{"compound": "rhombohedral AlF₃", "method": "LDA", "mean atomic volume [Å³ per atom]": 9.7, "measured": "volume = 10.92 Å³/atom (diffraction)"}
{"compound": "Be5Hf", "space_group": "P6/mmm", "system": "+4.5% shear strain between [1-100] and [0001]", "method": "r2SCAN", "density of states N(E) averaged over approximately EF ± 0.2 eV [states/eV per atom]": 0.215, "strain-induced change in total energy [meV/atom]": 11.09, "shear stress [GPa]": 7.821}
{"compound": "dhcp Au", "method": "r2SCAN", "density of states N(E) averaged over approximately EF ± 0.2 eV [states/eV per atom]": 0.271, "⟨vF⟩ [10⁵ m/s]": 14.09}
{"compound": "Heusler MnCo2Si", "space_group": "Fm-3m", "method": "r2SCAN", "mean atomic volume [Å³ per atom]": 11.0, "measured": "volume = 11.09 Å³/atom (diffraction)"}
{"compound": "ZrAu2", "space_group": "I4/mmm", "method": "r2SCAN", "min. optical phonon freq. at Γ (imag. as negative) [1/cm]": 99.32}
{"compound": "O2 Ta1", "system": "nanosheet", "method": "LDA", "DOS at EF [states/eV per atom]": 0.642}
{"compound": "Ba2YBiO6", "space_group": "P4/mmm", "system": "P4/mmm order with 33% unlike pairs", "method": "PBEsol", "mean atomic volume [Å³ per atom]": 15.9, "measured": "Ba2YBiO6 (Fm-3m): volume = 15.73 Å³/atom (diffraction)"}
{"compound": "orthorhombic Al1 Ga1 Hf2", "space_group": "#65", "system": "+2% (010) biaxial strain, out-of-plane dimension fixed", "method": "PET-OMAD-S (machine-learned potential)", "strain-induced change in total energy [meV/atom]": 11.71, "average in-plane stress (tensile positive) [GPa]": 4.818}
{"compound": "trigonal C6 Si5 Ta1", "space_group": "#157", "method": "GFN1-xTB (tight binding)", "remark": "without LO-TO splitting", "maximum zone-center phonon frequency (no LO-TO splitting) [1/cm]": 742}
{"compound": "hexagonal Cu1 O1", "space_group": "#186", "method": "PBE", "density of states N(E) averaged over approximately EF ± 0.2 eV [states/eV per atom]": 1.220, "⟨vF⟩ [10⁵ m/s]": 2.228}
{"compound": "B1 ErS", "method": "PBE", "remark": "not the ground state", "C12 [GPa]": 10.39, "C44 [GPa]": 38.35, "highest spin moment of any atom [Bohr magnetons]": 2.311, "Hill-averaged Poisson ratio": 0.189, "longitudinal wave speed cL in a polycrystal [km/s]": 4.271, "polycrystalline transverse sound velocity [km/s]": 2.644}
{"compound": "cubic Be1 Fe2 V1", "space_group": "#225", "method": "PBE", "computed electronic band gap [eV]": 0.00}
{"compound": "layered LiCoO2", "space_group": "R-3m", "method": "GW (G0W0 from PBE)", "computed lowest direct band-gap energy E_dir [eV]": 2.091}
{"compound": "TaNbP2", "space_group": "P-6m2", "system": "at 8 GPa", "method": "PET-OMAD-S (machine-learned potential)", "remark": "without LO-TO splitting", "maximum zone-center phonon frequency (no LO-TO splitting) [1/cm]": 422}
{"compound": "trigonal Cd2 Pb1 S2 Se1", "space_group": "#156", "method": "PBEsol", "remark": "doubtful", "harmonic average of the effective mass of holes over crystal directions [m0]": 1.200}
{"compound": "rhombohedral Ca7 Ni1 O12 Pt2", "space_group": "#155", "method": "PBE+U", "magnetization M [μ_B/atom]": 0.09}
{"compound": "trigonal S", "space_group": "#154", "system": "+0.75% equibiaxial strain in (0001)", "method": "r2SCAN+D4", "mean atomic volume [Å³ per atom]": 24.5, "measured": "unstrained S (Fddd): volume = 25.78 Å³/atom (diffraction)"}
{"compound": "orthorhombic C4 Co4 Sr1 Y1", "space_group": "#22", "method": "revPBE", "density of states N(E) averaged over approximately EF ± 0.2 eV [states/eV per atom]": 0.723}
{"compound": "cubic perovskite SrZrO₃", "system": "pressurized to 2.5 GPa", "method": "PBE", "lattice parameter along the a axis [Å]": 4.151, "D_calc [g cm⁻³]": 5.268, "average nearest-neighbor distance ⟨dNN⟩ [Å]": 2.247, "minimum first-shell distance around O [Å]": 2.075, "distance from O to its farthest first-shell neighbor [Å]": 2.075, "dilatation ΔV/V [%]": -1.577, "measured": "SrZrO3 (cubic perovskite, Pm-3m) at ambient pressure: a = 4.154 Å; SrZrO3 (cubic, Pm-3m) at ambient pressure: density = 5.48 g/cm³ (theoretical density)"}
{"compound": "tetragonal Fe1 Pd3", "space_group": "#123", "system": "keeping the FeCo₃ lattice", "method": "vdW-DF2", "magnetization M [μ_B/atom]": 0.83, "measured": "unstrained Fe1 Pd3 (Cu3Au type, Pm-3m): saturation moment per atom = 1.06 μB (300 K)"}
{"compound": "trigonal Ge1 Si1", "space_group": "#156", "method": "r2SCAN", "computed lowest direct band-gap energy E_dir [eV]": 0.606}
{"compound": "TiTaCo6", "space_group": "P4/mmm", "method": "PBEsol", "enthalpy of formation [eV/atom]": -0.28}
{"compound": "monoclinic I2 Li1 N2 Sc1", "space_group": "#14", "method": "PBEsol", "lattice parameter along the a axis [Å]": 5.190, "b-axis length [Å]": 7.801, "cell length c [Å]": 8.020, "D_calc [g cm⁻³]": 3.416, "average nearest-neighbor distance ⟨dNN⟩ [Å]": 2.113, "lattice parameter β (conventional cell) [degrees]": 92.36}
{"compound": "ReVS4", "space_group": "P-6m2", "method": "PBE+D3(BJ)", "mean atomic volume [Å³ per atom]": 16.2}
{"compound": "trigonal Mg3 S5 Se1 Zn3", "space_group": "#156", "method": "PBE", "mean atomic volume [Å³ per atom]": 22.2}
{"compound": "Hf3NbO8", "space_group": "Amm2", "system": "+1.5% biaxial strain in the (001) plane", "method": "PBE", "strain-induced change in total energy [meV/atom]": 8.467, "average in-plane stress (tensile positive) [GPa]": 7.924}
{"compound": "monoclinic Hf3 N4 Ti1", "space_group": "#12", "system": "+1.5% equibiaxial strain in (010)", "method": "PBE", "mean atomic volume [Å³ per atom]": 11.5}
{"compound": "monoclinic Na1 Ni1 Te2", "space_group": "#15", "method": "PBEsol", "enthalpy of formation [eV/atom]": -0.33}
{"compound": "cubic Au1 Ga3", "space_group": "#223", "system": "pressurized to 2.5 GPa", "method": "vdW-DF-cx", "mean atomic volume [Å³ per atom]": 17.7}
{"compound": "zinc-blende InP", "method": "GFN1-xTB (tight binding)", "Vickers hardness (empirical model) [GPa]": 3.899, "longitudinal wave speed cL in a polycrystal [km/s]": 4.750, "polycrystalline transverse sound velocity [km/s]": 2.385, "θD from the mean sound velocity [K]": 266.6, "measured": "nanoindentation hardness = 5.1 GPa, longitudinal speed of sound = 5.13 km/s (zincblende, 300 K), transverse speed of sound = 3.103 km/s (zincblende, 300 K, one of two shear modes), Debye temperature = 422 K (300 K, calorimetric)"}
{"compound": "cubic B6 Fe20 Sn3", "space_group": "#225", "method": "PBE", "enthalpy of formation [eV/atom]": -0.15}
{"compound": "trigonal S1 Se2 Te1 Zn4", "space_group": "#156", "system": "+2.4% equibiaxial strain in (0001)", "method": "PBE", "harmonic average of the effective mass of holes over crystal directions [m0]": 0.252}